Simulation summary

YTeH (space group P6₃/mmc) | WC (remark: without LO-TO splitting) | highest phonon wavenumber at q = 0 (without LO–TO splitting) 956 cm⁻¹
ScAlPAs (space group P-4m2) | GGA-PBEsol (remark: without LO-TO splitting) | highest phonon wavenumber at q = 0 (without LO–TO splitting) 403 cm⁻¹
ThSiSe (space group I4/mmm) | TPSS | average DOS within approximately ±0.4 eV of the Fermi level 0.209 states/eV per atom
Mg2TiGeO6 (space group R3) | HSE06 hybrid DFT (remark: doubtful: it includes the strain energy of another functional's geometry) | formation energy referenced to the R-3 phases of MgTiO₃ and MgGeO₃ 24.89 meV per atom
B6O (space group R-3m) | r2SCAN meta-GGA | lattice parameter along the a axis 5.377 Å | unit-cell parameter c 12.28 Å | D_calc 2.620 g/cm³ | mean nearest-neighbour (NN) spacing 1.577 Å | distance from oxygen to the closest atom in its first coordination shell 1.491 Å | maximum distance from O to its first-shell neighbors 1.491 Å; vs experiment: a = 5.386, c = 12.319 Å (diffraction), density = 2.65 g/cm³ (B4C type, powder, calculated from cell for B12O2, X-ray density)
LiAlI₄ (space group I-4), (100) in-plane biaxial strain of -0.5% | PET-MAD-S 1.6 (machine-learned potential) | lowest q = 0 optical phonon frequency ν_opt (minus sign if imaginary) 34.20 cm⁻¹
inverse spinel Cd₂SnO₄ (space group Imma) | PET-OMAD-S (machine-learned potential) | directionally averaged lattice thermal conductivity κ_L at 300 K 7.289 W/m·K | mean phonon thermal conductivity κ_ph at 300 K, excluding phonon-isotope scattering 7.401 W/m·K
GaAl₂N₃ (space group P3m1), P = 4.5 GPa | WC | average volume per atom 10.8 Å³/atom